Calculated properties

| crystal | symmetry | case | method | remark | result | experiment |
|---|---|---|---|---|---|---|
| TaMo2CN2 | P3m1 | - | DFT-LDA | - | mean density of states in a window of roughly ±0.2 eV centred on EF 0.346 states/eV per atom | - |
| NiB4 | R-3m | +1.6% biaxial strain in the (0001) plane | GGA-PBEsol | - | mean density of states in a window of roughly ±0.2 eV centred on EF 0.182 states/eV per atom; total energy per atom referenced to zero strain 4.324 meV/atom; average in-plane stress (σxx + σyy)/2 (tensile > 0) 6.465 GPa | - |
| ZnSnPbSe₃ | P2₁/m, monoclinic | - | r²SCAN | - | formation energy from the elements -0.6 eV per atom | - |
| Au₆CsFrSe₄ | C2/m, monoclinic | - | r²SCAN | doubtful | conduction-band effective mass 0.35 m_0 | - |
| Y6Co4AgAu | I4/mmm | - | GGA-PBEsol | - | net spin moment 0.1 μ_B/atom | - |
| CrTaSi₃C₅ | P3m1, trigonal | - | PET-OMat-S (machine-learned potential) | without LO-TO splitting | highest-frequency Γ mode without LO–TO splitting 812 cm⁻¹ | - |
| CaF2 | Fm-3m | -3% biaxial strain in the (110) plane | HSE | doubtful | total energy per atom referenced to zero strain 12.04 meV/atom | - |
| Ca₃As₂ (calcium arsenide) | P6₃/mmc, hexagonal | - | GGA-PBEsol | without LO-TO splitting | highest-frequency Γ mode without LO–TO splitting 280 cm⁻¹ | - |
| ZrTa2SnSe8 | P2/m | +2% uniaxial strain along [010] | HSE | - | theoretical band gap Eg 0.0 eV | - |
| spinel Cr₂CuSe₄ | - | -2.25% uniaxial strain along [111] | GGA-PBEsol | - | mean density of states in a window of roughly ±0.4 eV centred on EF 0.348 states/eV per atom; spin polarization ratio near the Fermi energy 66.59 %; max. atomic spin moment ms 2.754 μB; total energy per atom referenced to zero strain 2.719 meV/atom; σ_uniaxial (tensile > 0) -1.967 GPa | unstrained Cr2CuSe4 (Fd-3m): ordered moment = 2.81 μB (for Cr, neutron diffraction) |
| InCu₂Li₆ | Immm, orthorhombic | on the lattice of Cu2Au6In | BLYP | - | mean density of states in a window of roughly ±0.2 eV centred on EF 0.353 states/eV per atom | - |
| Al₂CuNiCo | P3m1, trigonal | at 9 GPa | r²SCAN | - | average volume per atom 12 A^3/atom | - |
| Mo₂Ta₃CN₄ | P3m1, trigonal | - | r²SCAN | - | formation energy from the elements -0.9 eV per atom | - |
| ZnNi₂Ti₃ | P4/mmm, tetragonal | +0.75% shear strain between [001] and [110] | GGA-PBEsol | - | mean density of states in a window of roughly ±0.2 eV centred on EF 1.305 states/eV per atom; total energy per atom referenced to zero strain 0.101 meV/atom; shear component of the stress tensor 0.451 GPa | - |
| Cs3H2F | Cmcm | - | WC | - | conduction-band effective mass 0.54 m_0 | - |
| Zn5In2S8 | I-4m2 | +1.6% uniaxial strain along [110] | HSE | - | conduction-band effective mass 0.20 m_0 | - |